At the r²SCAN+rVV10 level, orthorhombic YBiS3 [Pnma, No. 62] shows an enthalpy of formation of -1.4 eV atom⁻¹.
According to r²SCAN+rVV10, tetragonal La3OsSbSiO2Br [P4/nmm, No. 129] has an enthalpy of formation of -2.3 eV atom⁻¹.
At the r2SCAN meta-GGA level, monoclinic Ca2Sc5O9 [C2/m, No. 12] shows an enthalpy of formation of -3.6 eV atom⁻¹.
According to r2SCAN meta-GGA, Si9O2N6 [P21] has an enthalpy of formation of -1.3 eV atom⁻¹.
According to r2SCAN meta-GGA, monoclinic KNaBiCu4O8 [Pc, No. 7] has an enthalpy of formation of -1.0 eV atom⁻¹.
According to r2SCAN meta-GGA, Ni4CuGa3 [Cmmm] has an enthalpy of formation of -0.3 eV atom⁻¹.
At the HSE06 hybrid DFT level, Ba2Cu2ThSe5 [C2/m] shows an enthalpy of formation of -1.7 eV atom⁻¹.
At the r²SCAN+U level, triclinic ZnMn12Al7Si11O44(AsO4) [P1, No. 1] shows an enthalpy of formation of -2.8 eV atom⁻¹.
At the r2SCAN meta-GGA level, tetragonal Nb16N17 [I-4m2, No. 119] shows an enthalpy of formation of -1.3 eV atom⁻¹.
According to r2SCAN meta-GGA, orthorhombic V7FeB8 [Pmm2, No. 25] has an enthalpy of formation of -0.8 eV atom⁻¹.
According to r2SCAN meta-GGA, rhombohedral ZnHfO3 [R3c, No. 161] has an enthalpy of formation of -2.9 eV atom⁻¹.
At the r2SCAN meta-GGA level, Fe10Pt17Al3 [C2] shows an enthalpy of formation of -0.4 eV atom⁻¹.
According to r²SCAN+rVV10, rhombohedral InTa3S6 [R32, No. 155] has an enthalpy of formation of -1.1 eV atom⁻¹.
According to HSE06+D3, tetragonal silicon(IV) selenide [P42/nmc, No. 137] has an enthalpy of formation of -0.5 eV atom⁻¹. Measurements on SiSe2 (Ibam) find a formation enthalpy of -180 kJ/mol (298 K, thermochemical tables).
According to r2SCAN meta-GGA, tetragonal Cs3P7 [P41, No. 76] has an enthalpy of formation of -0.6 eV atom⁻¹.
At the r2SCAN meta-GGA level, tetragonal Sc6V7W2N5 [P4/nmm, No. 129] shows an enthalpy of formation of -1.1 eV atom⁻¹.
At the r2SCAN meta-GGA level, orthorhombic Ti2PbO [Cmcm, No. 63] shows an enthalpy of formation of -1.3 eV atom⁻¹.
At the rev-vdW-DF2 level, rhombohedral TlSbO3 [R-3, No. 148] shows an enthalpy of formation of -1.3 eV atom⁻¹.
According to r2SCAN meta-GGA, Co5Ni7 [Cmmm] has an enthalpy of formation of 0.0 eV atom⁻¹.
At the r²SCANh level, Ga16BiAs15 [P-4m2] shows an enthalpy of formation of -0.4 eV atom⁻¹.
At the r²SCAN+rVV10 level, InTa7Mo2N10 [P-6m2] shows an enthalpy of formation of -1.2 eV atom⁻¹.
According to r2SCAN meta-GGA, orthorhombic NaSr3SiS3 [Pban, No. 50] has an enthalpy of formation of -1.8 eV atom⁻¹.
At the r2SCAN meta-GGA level, hexagonal BaBe13 [P-6, No. 174] shows an enthalpy of formation of 0.1 eV atom⁻¹.
At the r2SCAN meta-GGA level, orthorhombic Co6GaAlB6 [Cmcm, No. 63] shows an enthalpy of formation of -0.2 eV atom⁻¹.
According to r2SCAN meta-GGA, D023-ZrGa3 [I4/mmm] has an enthalpy of formation of -0.5 eV atom⁻¹.
At the DFT-LDA level, cubic Mg15BeO16 [F-43m, No. 216] shows an enthalpy of formation of -2.4 eV atom⁻¹.
According to HSE06 hybrid DFT, orthorhombic Y2Ti3O7S2 [Amm2, No. 38] has an enthalpy of formation of -3.1 eV atom⁻¹.
At the r2SCAN meta-GGA level, triclinic Mg10Ga2O13 [P-1, No. 2] (non-spin-polarized) shows an enthalpy of formation of -2.8 eV atom⁻¹.
According to r2SCAN meta-GGA, orthorhombic BaCaSiO4 [Pnma, No. 62] has an enthalpy of formation of -3.3 eV atom⁻¹.
According to r2SCAN meta-GGA, hexagonal Ag3Zr2O6 [P63/mcm, No. 193] has an enthalpy of formation of -2.0 eV atom⁻¹.
At the r2SCAN meta-GGA level, orthorhombic CsLi2ScO3 [Ama2, No. 40] shows an enthalpy of formation of -2.4 eV atom⁻¹.
At the r²SCAN+U level, Fe3BO6 [Pnma] shows an enthalpy of formation of -1.9 eV atom⁻¹.